Calculated properties

r²SCAN gives VSeCl in I-4m2 a largest atomic magnetic moment of 1.85 Bohr magnetons, a saturation magnetisation μ_0M_s of 0.36 T and an E(lowest non-FM order) − E(FM) of 2 meV per magnetic atom.

r²SCAN gives Ta4Co5Si3 in Amm2 a mean atomic volume of 12.6 Å³ per atom.

r²SCAN gives MnV2O7 in R-3, rhombohedral a heat of formation of -2.33 eV atom⁻¹.

rev-vdW-DF2 predicts that S8O in Pca21 has a heat of formation of -0.14 eV atom⁻¹.

HSE gives Ba2EuWO6 in Fm-3m, cubic a theoretical E_g of 0.46 eV.

r²SCAN predicts that LaFeNi4 in P63/mmc, hexagonal has a largest atomic magnetic moment of 2.98 Bohr magnetons, a saturation magnetisation μ_0M_s of 0.59 T, a spin polarization ratio at the Fermi energy (absolute value) of 51 % and an E(lowest non-FM order) − E(FM) of 36 meV per magnetic atom. Experiment gives LaFeNi4 (alloy, P6/mmm) an ordered moment of 2.11 μB (for Fe, 20 K, neutron powder diffraction).

r²SCAN gives SrSi in Immm, orthorhombic a mean atomic volume of 28.0 Å³ per atom. In the lab, SrSi (Cmcm) shows a volume of 27.64 Å³/atom (diffraction).

GGA-PBE predicts that LaPdAuSnGe in P4/nmm, tetragonal has a D_calc of 9.42 g/cm3, a formation energy ΔE_cp relative to the most competing phases of 3 meV per atom, a cohesive energy of the solid of 4.32 eV atom⁻¹ and a total DOS at the Fermi energy of 0.49 per eV per atom.

G0W0 with the Wannier-Mott model (from r2SCAN) gives LiBaP in P-6m2, hexagonal a lowest direct exciton energy (G0W0+BSE) of 1.49 eV.

DFT-LDA gives Ti6TlPbN in P3m1 a heat of formation of -0.64 eV atom⁻¹.

r2SCAN+U predicts that Sr3Pb2Mn5O15 in R-3m, rhombohedral has a mean atomic volume of 11.7 Å³ per atom.

r²SCAN predicts that KCaP in F-43m, cubic has a D_calc of 1.99 g/cm3, a formation energy ΔE_cp relative to the most competing phases of 186 meV per atom and a cohesive energy of the solid of 2.90 eV atom⁻¹.